Task: estimate the GW (G₀W₀@PBE) result for LaYAl2O6 [Imm2].
Answer: calculated E_g (direct) 6.072 eV

Q: What does HSE06@PBE give for Na4SnS4 [P-421c] (+2% uniaxial strain along [110])?
A: The calculated E_g (direct) is 3.042 eV.

Q: What does GW (G₀W₀@PBE) give for Cd2ZnS2Se [P3m1]?
A: The calculated E_g (direct) is 1.283 eV.

Q: What does GW (G₀W₀@PBEsol) give for BaSrMgTeO6 [F-43m]?
A: The calculated E_g (direct) is 4.513 eV.

Experiment gives GaAlO3 (alloy, R-3c) a band gap of 6.45 eV (film, XPS energy-loss onset).
Task: estimate the PBE0@PBE result for monoclinic GaAlO3 [C2/m] (+0.75% biaxial strain in the (001) plane).
Answer: calculated E_g (direct) 5.933 eV

Q: What does HSE06@PBE give for Zn2Sn3O8 [P63mc] (-3% biaxial strain in the (0001) plane)?
A: The calculated E_g (direct) is 3.497 eV.

When unstrained CsSnIBr2 (alloy, Pm-3m) is measured, the band gap is 1.65 eV (optical absorption onset).
Q: What does B3LYP give for CsSnIBr2 [P4/mmm] (+1% uniaxial strain along [110])?
A: The calculated E_g (direct) is 1.534 eV.

Q: What does TPSS give for an atomically thin sheet of MgSn5O6?
A: The calculated E_g (direct) is 2.930 eV.

As measured, unstrained CdSe (P63mc) has a band gap of 1.8 eV (0 K).
Q: What does PBEsol0 give for cadmoselite (CdSe) (-1% uniaxial strain along [0001])?
A: The calculated E_g (direct) is 1.960 eV.

Q: What does DFT (PBEsol) give for ordered Ge0.5Si0.5O2 [P-42_1m] (-1.2% biaxial strain in the (100) plane)?
A: The calculated E_g (direct) is 3.063 eV.

Q: What does PBE+D3(BJ) give for ordered Cs3OBr0.5I0.5 [P4/mmm]?
A: The calculated E_g (direct) is 0.190 eV.

Task: estimate the DFT (PBEsol) result for HfTi2GeO8 [Imm2] (on the lattice of HfSn2GeO8).
Answer: calculated E_g (direct) 1.107 eV

Task: estimate the GW (G₀W₀@PBE) result for InGaSe2 [P63mc].
Answer: calculated E_g (direct) 1.156 eV

Task: estimate the r²SCAN+D3(BJ) result for MgSnO2 [P4mm] (at 4 GPa).
Answer: calculated E_g (direct) 2.091 eV

Measurements on La2O3 (C-form, Ia-3) find an optical gap of 5.6 eV (film, onset of strong absorption, UV absorption edge).
Task: estimate the HSE06@PBE result for hexagonal La2O3 (-1% uniaxial strain along [0001]).
Answer: calculated E_g (direct) 5.882 eV

Task: estimate the PBE+D3(BJ) result for SiSe2 [I-42d].
Answer: calculated E_g (direct) 2.265 eV

Task: estimate the HSE03 result for ordered Hf0.5Ti0.5Se2 [Pc].
Answer: calculated E_g (direct) 0.959 eV

Measurements on LuVO4 (I41/amd) find a band gap of 3.8 eV (single crystal).
Q: What does B3LYP give for scheelite-type LuVO4 [I4_1/a]?
A: The calculated E_g (direct) is 4.342 eV.

Task: estimate the PW91 result for ordered Sc0.75Al0.25N [Cmmm] (+2% uniaxial strain along [001]).
Answer: calculated E_g (direct) 0.179 eV

Q: What does GFN1-xTB (tight binding) give for ordered Zr0.25Ti0.75O2 [Pmmm]?
A: The calculated E_g (direct) is 1.351 eV.

Task: estimate the GW (G₀W₀@PBE) result for CuAu-ordered Ga0.5Al0.5N (-3% uniaxial strain along [001], other dimensions held).
Answer: calculated E_g (direct) 4.621 eV

Measurements on unstrained YNbO4 (C2/c) find a band gap of 4.1 eV.
Task: estimate the GW (G₀W₀@PBE) result for YNbO4 [P2_1] (-1.6% biaxial strain in the (100) plane).
Answer: calculated E_g (direct) 4.013 eV

Task: estimate the AM05 result for ordered ScIn0.5Ga0.5S3 [P-3m1].
Answer: calculated E_g (direct) 0.489 eV

Q: What does DFT (PBE) give for LaGaSc2O6 [R3] (-3.6% biaxial strain in the (10-10) plane, other dimensions held)?
A: The calculated E_g (direct) is 4.377 eV.